Calculated properties

[PBE] TaNb2C3 (No. 164), uniaxial strain ∥ [0001]: +1.2%: atomic volume = 11.3 Å³/atom
[PBE] Cs2TiWBr6 (No. 164): atomic volume = 32.5 Å³/atom
[PET-MAD-S 1.6 (machine-learned potential)] ZrAg (No. 221): atomic volume = 20.4 Å³/atom [lab value: ZrAg (P4/nmm): volume 19.85 Å³/atom (diffraction)]
[EAM (force field)] Fe2CoPt (No. 71): atomic volume = 11.5 Å³/atom
[LDA] Ge2SbGaTe5 (No. 156), -0.8% isotropic strain within the (0001) plane: atomic volume = 26.2 Å³/atom
[PW91] Al6P3As2Sb (P3m1): atomic volume = 23.5 Å³/atom
[PBE] pyrite-type SnO2 (Pa-3), at 8 GPa: atomic volume = 11.0 Å³/atom [lab value: SnO2 (P42/mnm) at ambient pressure: volume 11.92 Å³/atom (diffraction)]
[PBE+D3(BJ)] TaPtS2Se2 (No. 164), +0.5% isotropic strain within the (0001) plane: atomic volume = 19.8 Å³/atom
[LDA] InBi (No. 194): atomic volume = 29.6 Å³/atom [lab value: InBi (P4/nmm): volume 29.88 Å³/atom (diffraction)]
[PBE+D3(BJ)] HfCl4 (No. 13): atomic volume = 27.3 Å³/atom [lab value: volume 27.35 Å³/atom (diffraction)]
[PBEsol] MgZn2O3 (No. 44): atomic volume = 11.8 Å³/atom
[PET-OMat-S (machine-learned potential)] monoclinic Cr3Te4: atomic volume = 24.9 Å³/atom
[PBE+D3(BJ)] InGaN2 (P3m1), at 8 GPa: atomic volume = 13.0 Å³/atom
[PET-MAD-S 1.6+D3(BJ) (machine-learned potential)] BaHfN2 (R3m), +1.2% biaxial strain in the (0001) plane: atomic volume = 19.7 Å³/atom
[optB88-vdW] Cd3ZnS4 (No. 8), uniaxial strain ∥ [100]: +2.4%: atomic volume = 24.8 Å³/atom
[r2SCAN+D3(BJ)] wurtzite CuCl: atomic volume = 18.9 Å³/atom [lab value: volume 21.25 Å³/atom (diffraction)]
[PET-OMat-S (machine-learned potential)] Sr3Mn2O8 (No. 166): atomic volume = 14.2 Å³/atom
[rev-vdW-DF2] ZnPbO2 (No. 99): atomic volume = 16.4 Å³/atom
[MACE-MPA-0 (machine-learned potential)] LaCeCu2Sn2 (No. 164), -1.5% isotropic strain within the (11-20) plane: atomic volume = 23.9 Å³/atom
[PBE+D3] zinc-blende HgSe (F-43m), at 1 GPa: atomic volume = 29.1 Å³/atom [lab value: HgSe (F-43m) at ambient pressure: volume 28.15 Å³/atom (diffraction)]
[PBEsol] Pb4GeSeTe4 (R3m): atomic volume = 30.8 Å³/atom
[PBE] Ti3VSi2Ge2 (No. 47), at p = 12 GPa: atomic volume = 13.9 Å³/atom
[PBE] BaMnPBi (No. 139) (remark: not the ground state): atomic volume = 27.8 Å³/atom
[CHGNet 0.3.0+D3(BJ) (machine-learned potential)] PbAl2ZrO6 (No. 121), at p = 10 GPa: atomic volume = 10.0 Å³/atom
[PBEsol] KBiO2 (No. 166): atomic volume = 17.6 Å³/atom [lab value: KBiO2 (C2/c): volume 18.92 Å³/atom (diffraction)]
[PBEsol] GdYbAl2O6 (No. 164): atomic volume = 11.6 Å³/atom
[PET-OMat-S (machine-learned potential)] MgCuO2 (P3m1): atomic volume = 11.3 Å³/atom
[CHGNet 0.3.0 (machine-learned potential)] Co3Ni3PdZn (No. 99), -1% isotropic strain within the (110) plane: atomic volume = 11.8 Å³/atom
[revPBE] SnSi3 (P3m1), +1.6% biaxial strain in the (0001) plane: atomic volume = 24.9 Å³/atom
[MACE-MPA-0 (machine-learned potential)] Li6CS (P-6m2), +1.5% biaxial strain in the (0001) plane: atomic volume = 12.4 Å³/atom
[AM05] PtNiSi (No. 216), at p = 15 GPa: atomic volume = 13.3 Å³/atom
[PBEsol] HfTiO4 (No. 14): atomic volume = 11.4 Å³/atom